C<sub>4</sub>H<sub>6</sub>O<sub>4</sub>Zn (P2<sub>1</sub>/c, No. 14) by r2SCAN+rVV10 => mean atomic volume 9.9 Å^3/atom; vs experiment: volume 11.04 Å³/atom (293 K, diffraction)
niobium molybdenum selenide (NbMoSe<sub>4</sub>) (P-6m2, No. 187) by HSE06 hybrid DFT => computed energy band gap 0.14 eV
Tc6PdPt (P-6m2) by r2SCAN meta-GGA => ε″ (interband, 0.5 eV) 51, ε″ (interband, 0.75 eV) 56, ε″ (interband, 1 eV) 59, ε″ (interband, 1.25 eV) 40, ε″ (interband, 1.5 eV) 44, ε″ (interband, 2 eV) 49
cesium yttrium manganese bromide (CsYMnBr<sub>6</sub>) (P312, No. 149) by r2SCAN+U+rVV10 => electron effective mass 2.30 mₑ